First-principles data

r2SCAN+rVV10 gives CuTlPSe₃ (P2₁/c, No. 14) a volume per atom of 24.6 Å³/atom. Measurements on it find a volume of 24.70 Å³/atom (175 K, diffraction). DFT (r2SCAN) predicts that WNb₂Ba₄O₁₂ (R3m, No. 160) has a volume per atom of 14.3 Å³/atom. HSEsol gives chalcopyrite-type zinc tin phosphide a volume per atom of 22.2 Å³/atom. DFT (r2SCAN) gives Sc5Si6 (Cmmm) a volume per atom of 17.8 Å³/atom.